First-principles data

Task: estimate the PET-OMAD-S+D3(BJ) (machine-learned potential) result for Al1 Ga1 S2 [Cm].
Answer: volume 20.3 A^3/atom

Q: What does LDA give for C$_{9}$H$_{7}$N$_{3}$OS [P$\bar{1}$] (remark: doubtful: it includes the strain energy of another functional's geometry)?
A: The formation energy is -0.18 eV/atom.

Task: estimate the PBEsol+DMFT result for F2 Pd1 S2 [P$\bar{1}$].
Answer: maximum dynamically screened moment of a d shell in the paramagnetic state 0.012 μB and largest instantaneous d-shell moment m$_{inst}$ 1.082 μB

Task: estimate the r2SCAN+rVV10 result for Mo3 Te8 W1 [Imm2].
Answer: volume 25.8 A^3/atom

Q: What does r²SCAN give for B3 O15 P3 Pb1 Sr2 [C2] ([100] axis strained uniaxially by +1%) (remark: doubtful)?
A: The effective mass of electrons is 2.25 m₀.

Task: estimate the optPBE-vdW result for Cd5 Hg1 S3 Se2 Te1 [Cm] (ε$_{biax}$ = -2.4% in the (001) plane) (remark: doubtful: the gap is so narrow that the bands may be crossed or inverted).
Answer: calculated E$_{gap}$ 0.09 eV

Q: What does HSE06 give for Ruddlesden-Popper Ba2ZrO4 [I4/mmm] (+3% uniaxial strain along [001])?
A: The calculated direct band gap is 4.944 eV, the median energy of optical transitions is 10.23 eV, the energy relative to the unstrained structure is 6.537 meV per atom and the longitudinal stress in uniaxial tension (+) or compression (−) is 4.177 GPa.

Q: What does r2SCAN+rVV10 give for hydrogen iodide [Fm$\bar{3}$m] (at p = 1.5 GPa)?
A: The reflectance R at λ = 589 nm is 66.94 %, the refractive index at a wavelength of 589 nm is 4.532, the imaginary refractive index (589 nm) is 4.923, the refractive index at a wavelength of 193 nm is 2.067 and the imaginary refractive index (193 nm) is 0.072.

Task: estimate the r²SCAN result for Ge1 In1 Pt5 [P4/mmm].
Answer: volume 16.3 A^3/atom

Q: What does PET-OMat-S (machine-learned potential) give for Cu2 Ni2 Rh1 Ta1 [Imm2]?
A: The formation energy is -0.19 eV/atom.

Task: estimate the r2SCAN+rVV10 result for In1 Pd6 V1 [P4/mmm].
Answer: volume 15.0 A^3/atom

Task: estimate the SOGGA result for Mo1 Rh1 [Cmmm] (using the NbRh cell parameters).
Answer: electronic density of states near the Fermi level (within about 0.2 eV) 0.951 states/eV per atom and ⟨v$_{F}$⟩ 3.260 10⁵ m/s

Q: What does PET-OMat-S (machine-learned potential) give for Au2 Ca2 Mg1 [Immm]?
A: The formation energy is -0.70 eV/atom.

Q: What does SOGGA give for Rb3CrTe4 [I-43m] (-0.5% biaxial strain in the (001) plane)?
A: The electronic density of states near the Fermi level (within about 0.2 eV) is 0.511 states/eV per atom, the DOS spin polarization near E$_{F}$ is 99.82 %, the largest atomic spin magnetic moment is 1.409 μB, the energy relative to the unstrained structure is 0.186 meV per atom and the direction-averaged in-plane stress σ$_{ip}$ (positive for tension) is -0.148 GPa.

Q: What does MACE-MPA-0 (machine-learned potential) give for Ag5 S4 Sb1 [C2/m] ([100] axis strained uniaxially by +2%)?
A: The volume is 20.6 A^3/atom.
Experimentally, unstrained Ag5 S4 Sb1 (Cmc21) has a volume of 20.80 Å³/atom (diffraction).

Task: estimate the r²SCAN result for Cd1 Li4 N2 [C2/m] (ε$_{biax}$ = -2.4% in the (0001) plane).
Answer: lattice parameter a 6.078 Å, length of lattice vector b 3.508 Å, lattice parameter c 7.184 Å, ρ 3.800 g/cm3, average nearest-neighbour interatomic distance 2.045 Å and smallest first-neighbour distance of lithium 2.036 Å